## SrMg₁₁Zn in C2/m
DFT (r2SCAN) results
imaginary part of the interband dielectric function at 0.5 eV: 159
imaginary part of the interband dielectric function at 0.75 eV: 77
imaginary part of the interband dielectric function at 1 eV: 54
imaginary part of the interband dielectric function at 1.25 eV: 43
imaginary part of the interband dielectric function at 1.5 eV: 32
imaginary part of the interband dielectric function at 2 eV: 14

## K₂MnP₂O₇ in P2₁/c
r²SCAN+U results
number of 2p electrons per oxygen atom in filled states: 5.1
band center ε_2p − E_VBM of occupied O states: -3.52 eV

## Na₂CaPbO₄ in P2/m
DFT (r2SCAN) results
atomic volume: 13.4 Å^3/atom

## MnSbSe2 in P21/m
r²SCAN+rVV10 results
orbital-resolved DOS at EF for Mn 3d (eV⁻¹ per Mn atom): 0.32
orbital-resolved DOS at EF for Sb 5s (eV⁻¹ per Sb atom): 0.012
orbital-resolved DOS at EF for Sb 5p (eV⁻¹ per Sb atom): 0.13
orbital-resolved DOS at EF for Se 4p (eV⁻¹ per Se atom): 0.37

## Cd₅O₄(OH)₂ in P-3m1
r²SCAN+rVV10 shifted to the HSE06 gap results
long-wavelength refractive index: 2.11
high-frequency dielectric constant: 4.46
real part of the complex refractive index at 589 nm: 2.23
birefringence Δn at long wavelengths: 0.069
optical anisotropy Δn (589 nm): 0.112
direct optical absorption onset E_onset at 1 μm⁻¹: 2.44 eV

## BaNiCuGa in R3m
DFT (r2SCAN) results
electric field gradient Vzz at Ba: -17.6 ×10²¹ V/m²
EFG asymmetry parameter η at the Ba site: 0.00
unsigned quadrupole coupling constant (QCC) of Ba: 101 MHz
highest Ba NQR frequency: 50.3 MHz
electric field gradient Vzz at Ni: 4.92 ×10²¹ V/m²
EFG asymmetry parameter η at the Ni site: 0.00

## YIr₂Al₁₀ in Cmcm
DFT (r2SCAN) results
bulk modulus B0: 131 GPa

## La₅AlSe₄ in I4/m
r²SCAN+rVV10 results
real permittivity ε′ at 633 nm: 0.51
imaginary part of the relative permittivity at 633 nm: 7.4

## ordered Na₀.₅Li₀.₅SrBr₃ in R3
r²SCAN+rVV10 results
electron effective mass in the ab plane: 0.35 m0
electron m* (∥ c): 0.37 m0

## Mn2FeCuN in P4/mmm
DFT (r2SCAN) results
real permittivity ε′ at 633 nm: 3.3
imaginary part of the relative permittivity at 633 nm: 16

## HfTiCSe in P-6m2
DFT (r2SCAN) results
number of 5d electrons per hafnium atom in filled states: 3.0
number of 3d electrons per titanium atom in filled states: 2.8
EF-referenced center of mass of the occupied Ti 3d partial DOS: -2.90 eV
number of 2p electrons per carbon atom in filled states: 3.4
EF-referenced center of mass of the occupied C 2p partial DOS: -3.75 eV
number of 4p electrons per selenium atom in filled states: 4.6

## Na₉ScMo₆O₂₄ in R-3
DFT (r2SCAN) results
atomic volume: 15.4 Å^3/atom
measured: volume 15.60 Å³/atom (295 K, diffraction)

## Ba₃Mg₂P₄ in C2/m
r²SCAN+rVV10 results
shortest P–P distance: 2.26 angstrom
Mg–P nearest-neighbor distance: 2.57 angstrom
Ba–P nearest-neighbor distance: 3.20 angstrom

## Ca₃Ce₂HfP₆ in C2/m
DFT (r2SCAN) results
energy spacing of the two uppermost valence bands: 0.00 eV

## BaSr2GeI8 in P2/m
r²SCAN+rVV10 results
band center ε_5p − E_VBM of occupied I states: -1.43 eV

## Pb₄SBr₆ in Cm
r²SCAN shifted to the HSE06 gap + SOC results
long-wavelength refractive index: 2.50
high-frequency dielectric constant: 6.26
real part of the complex refractive index at 589 nm: 2.73
birefringence Δn at long wavelengths: 0.082
optical anisotropy Δn (589 nm): 0.100
direct optical absorption onset E_onset at 1 μm⁻¹: 2.62 eV